Computed values

r2SCAN+rVV10 run on high-temperature BaSiO3 finished: volume = 16 Å³ per atom
r2SCAN run on Ba2 Cu1 N2 Ni2 (space group No. 64) finished: volume = 20 Å³ per atom
r2SCAN run on Co1 Dy1 Ga5 (space group No. 123) finished: volume = 17 Å³ per atom
r2SCAN run on Be2 Ru1 Si1 (space group No. 225) finished: volume = 10 Å³ per atom
r2SCAN+rVV10 run on chalcopyrite LiInTe2 finished: volume = 33 Å³ per atom
r2SCAN+D4 run on LaBiO2Te (space group I4mm) finished: volume = 21 Å³ per atom
r2SCAN+rVV10 run on BaLuInO4 (space group Pnma) finished: volume = 14 Å³ per atom
r2SCAN+rVV10 run on Y4Ni4I (space group P-3m1) finished: volume = 23 Å³ per atom
r2SCAN+rVV10 run on Ag2 Cl6 Hf1 (space group No. 162) finished: volume = 24 Å³ per atom
r2SCAN run on Na2 O3 Pt2 (space group No. 141) finished: volume = 15 Å³ per atom
r2SCAN+rVV10 run on CrB-type ThRu finished: volume = 22 Å³ per atom
r2SCAN+rVV10 run on Ni1 S2 (space group No. 61), no spin finished: volume = 16 Å³ per atom [experiment: Ni1 S2 (Pa-3): volume = 15.32 Å³/atom (295 K, diffraction)]
r2SCAN+rVV10 run on Cu1 Hg1 I1 O6 (space group No. 12) finished: volume = 15 Å³ per atom
PBE run on LaAu (space group Fm-3m) finished: volume = 31 Å³ per atom
r2SCAN+rVV10 run on Cs2TeI6 (space group Fm-3m) finished: volume = 44 Å³ per atom
PBE run on B2 ScPt finished: volume = 18 Å³ per atom [experiment: volume = 17.48 Å³/atom (diffraction)]